DFT results

When GaFeN2 [I-42d, #122] is calculated with r2SCAN+rVV10, the volume is 11 Å³ per atom.
We ran r2SCAN+rVV10 on tin monoxide [P-43n, #218] and found that its volume is 19 Å³ per atom. In experiments on SnO (P4/nmm), the volume is 17.48 Å³/atom (diffraction).
We ran r²SCAN on zirconium tungstate [P-3m1, #164] and found that its volume is 17 Å³ per atom. Experimentally, ZrW2O8 (P213) has a volume of 17.44 Å³/atom (diffraction).
We ran r²SCAN on AlSi7C8 [F-43m, #216] and found that its volume is 11 Å³ per atom.
When NbO2I [Cm, #8] is calculated with r2SCAN+rVV10, the volume is 22 Å³ per atom.
When Zn3Ag6Cu2Si2 [Pmma, #51] is calculated with r²SCAN, the volume is 15 Å³ per atom.
When SnAgTm [F-43m, #216] is calculated with r2SCAN+rVV10, the volume is 24 Å³ per atom.
We ran r2SCAN+rVV10 on ordered Mg0.8Cd0.2Se [P3m1, #156] and found that its volume is 27 Å³ per atom.